Simulation summary

| Formula | Space group | System | measured | Theory | Calculated bandgap [eV] |
|---|---|---|---|---|---|
| 4H-ZnS | - | -0.8% (10-10) biaxial strain | unstrained ZnS (4H, P63mc): band gap = 3.85 eV | HSE06@PBE | 3.5 |
| alpha-LiH₂N | - | - | - | HSE06 | 4.9 |
| Al2 Ga1 N4 Sc1 | P4mm, no. 99 | under uniaxial strain of -3% in the [100] direction | - | HSE06 | 1.7 |
| In2 S1 Se1 | P-6m2, no. 187 | +3% (0001) biaxial strain | - | PBE+D3(BJ) | 0.0 |
| chalcopyrite LiInS₂ | - | - | LiInS2 (Pna21): band gap = 3.57 eV (298 K) | PBEsol | 2.2 |
| paraelectric LiNbO₃ | - | - | LiNbO3 (R3c): optical gap = 3.78 eV | HSE06@PBE | 4.5 |
| RbKCl2 | P4/mmm | - | - | PBE0 | 6.8 |
| Al1 Mn1 P2 S6 | - | sheet | - | PBEsol | 0.0 |
| cubic BaZrO₃ | Pm-3m, no. 221 | +1.6% (110) biaxial strain | unstrained BaZrO3 (perovskite, Pm-3m): band gap = 5.0 eV (powder, optical spectroscopy) | HSE06@PBE | 4.8 |
| Ag1 Li5 O2 S1 | P4/mmm, no. 123 | under uniaxial strain of +1.5% in the [100] direction | - | r²SCAN | 2.7 |
| ZrTiO4 | Pnc2 | - | ZrTiO4 (alloy, Pbcn): band gap = 3.65 eV (diffuse reflectance at room temperature) | HSE06 | 4.8 |
| Cl4 Zr1 | C2/c, no. 15 | - | - | HSE06 | 4.8 |